DFT results

According to PET-MAD-S 1.6 (machine-learned potential), cubic CuPtScMg [No. 216] has a mean atomic volume of 16 Å³/atom.

According to LC-ωPBE, monoclinic CdZnH2O2F2 [No. 6] has a calculated band gap of 9.7 eV.

According to r2SCAN, orthorhombic Al2SrTe4 [No. 66] (remark: without LO-TO splitting) has an ω_max(Γ) of 361 cm⁻¹.

At the HSE06 level, orthorhombic Lu3MgO [No. 47] (fixed MgSc3O cell) shows a calculated band gap of 0.0 eV.

At the rVV10 level, tetragonal Nb2HfO4 [No. 141] (fixed HfV2O4 cell) shows a near-Fermi-level density of states (DOS, window half-width ≈ 0.4 eV) of 0.276 states/eV per atom.

According to PBEsol, rhombohedral InZnAsTe [No. 160] has a C33 of 97.10 GPa, a C44 of 20.57 GPa, a ν (Hill average) of 0.300, a longitudinal wave speed cL in a polycrystal of 3.898 km/s, a speed of sound (shear waves, polycrystal) of 2.085 km/s and a Debye temperature from elastic constants of 228.0 K.

According to PBE0, zinc-blende ZnS [F-43m] has a calculated minimum vertical band gap of 4.072 eV. As measured, it has a band gap of 3.7 eV (295 K, optical transmission).

According to PET-MAD-S 1.6 (machine-learned potential), rhombohedral MoWO6 [No. 160] (uniaxially strained by +1% along [0001]) (remark: without LO-TO splitting) has an ω_max(Γ) of 1030 cm⁻¹.